First-principles data

* MgScIrGe (space group F-43m, #216): PBEsol0 calculated Eg (direct) 1.822 eV
* ordered Sc0.25Al0.75N (space group Amm2, #38), -1% biaxial strain in the (010) plane: GW (G0W0 from HSE06) calculated Eg (direct) 4.971 eV
* K2PdC2 (space group P-3m1, #164): GW (G0W0 from HSE06) calculated Eg (direct) 2.718 eV [measured: smallest direct gap 2.55 eV (powder, diffuse reflectance)]
* Ag2SiSeTe2 (space group Cmc21, #36): DFT-r2SCAN calculated Eg (direct) 0.984 eV
* SrPbTi2O6 (space group Pmm2, #25): DFT-HSE06 calculated Eg (direct) 3.527 eV
* ordered In0.75Al0.25As (space group P-43m, #215): HISS calculated Eg (direct) 1.343 eV
* Sr3Al2O6 (space group I4/mmm, #139), +1.6% biaxial strain in the (001) plane: B3PW91 calculated Eg (direct) 4.350 eV [measured: unstrained Sr3Al2O6 (Pa-3): band gap 6.3 eV]
* MgZn3S3Se (space group R3m, #160): DFT-HSE06 calculated Eg (direct) 2.822 eV
* GaNbO4 (space group Pnc2, #30): DFT-r2SCAN calculated Eg (direct) 3.699 eV
* CdSnS2 (space group C2/m, #12), -1.2% biaxial strain in the (001) plane: DFT-HSE06 calculated Eg (direct) 1.199 eV
* Cs2AgScCl6 (space group Fm-3m, #225): WC calculated Eg (direct) 3.254 eV
* HfZrPtS6 (space group P3m1, #156), +2.25% biaxial strain in the (0001) plane, other dimensions held: M08-SO calculated Eg (direct) 4.198 eV